First-principles data

zinc-blende beryllium selenide (F-43m), 8 GPa by DFT (PBEsol) -> calculated VBM–CBM gap 2.25 eV; vs observed: BeSe (adamantine, F-43m) at ambient pressure: band gap 4.3 eV (300 K)
rhombohedral sodium azide, 3 GPa by DFT-LDA -> calculated VBM–CBM gap 3.72 eV
sodium indate (R-3m) by PW91 -> calculated VBM–CBM gap 2.10 eV; vs observed: band gap 3.9 eV (powder)
anatase-type zirconia by DFT-LDA -> calculated VBM–CBM gap 3.93 eV; vs observed: ZrO2 (phase not stated): band gap 5.8 eV (indirect)
BGaNP (P3m1), (0001) plane strained biaxially by +1.2% by HSE06@PBE -> calculated VBM–CBM gap 1.29 eV
AlIn2Sb3 (I-4m2) by HSE06@PBE -> calculated VBM–CBM gap 0.87 eV
B1 barium selenide by B3PW91 -> calculated VBM–CBM gap 3.20 eV; vs observed: band gap 3.6 eV
zinc-blende aluminum phosphide (F-43m) by SCAN -> calculated VBM–CBM gap 1.92 eV; vs observed: band gap 2.45 eV (300 K)